triclinic Li3Nb4VO12 [P1]
functional: r2SCAN meta-GGA
maximum local magnetic moment: 1.84 Bohr magnetons
magnetization: 0.11 T
magnitude of the spin polarisation P at the Fermi energy: 83 %
energy by which FM order is favored over the best competing order: 6 meV per magnetic atom

Fe3CoGa [R-3m]
functional: r2SCAN meta-GGA
maximum local magnetic moment: 2.94 Bohr magnetons
magnetization: 1.82 T
magnitude of the spin polarisation P at the Fermi energy: 42 %
energy by which FM order is favored over the best competing order: 88 meV per magnetic atom

triclinic MnTaO4 [P-1]
functional: r2SCAN meta-GGA
maximum local magnetic moment: 3.23 Bohr magnetons
magnetization: 0.00 T
energy by which FM order is favored over the best competing order: -23 meV per magnetic atom

rhombohedral MnGe2Te4 [R-3m]
functional: r2SCAN+rVV10
maximum local magnetic moment: 3.92 Bohr magnetons
magnetization: 0.00 T
magnitude of the spin polarisation P at the Fermi energy: 0.00 %
energy by which FM order is favored over the best competing order: -11 meV per magnetic atom

Sc2Zr3N4 [P-3m1]
functional: r2SCAN meta-GGA
remark: the magnetic order is undecided
maximum local magnetic moment: 0.06 Bohr magnetons
magnetization: 0.04 T
magnitude of the spin polarisation P at the Fermi energy: 30 %

cubic Y3CuO6 [Ia-3]
functional: r2SCAN meta-GGA
maximum local magnetic moment: 0.97 Bohr magnetons
magnetization: 0.00 T
energy by which FM order is favored over the best competing order: -1 meV per magnetic atom

Ba2CoO4 [I4/mmm]
functional: r2SCAN meta-GGA
maximum local magnetic moment: 2.22 Bohr magnetons
magnetization: 0.00 T
magnitude of the spin polarisation P at the Fermi energy: 0.00 %
experiment: Ba2CoO4 (P21/c): ordered moment 2.69 μB (for Co, at 5 K, by neutron diffraction, on a single crystal)

Sr2NiSi [Amm2]
functional: r2SCAN meta-GGA
remark: the magnetic order is undecided
maximum local magnetic moment: 0.17 Bohr magnetons
magnetization: 0.00 T
magnitude of the spin polarisation P at the Fermi energy: 0.00 %
energy by which FM order is favored over the best competing order: -2 meV per magnetic atom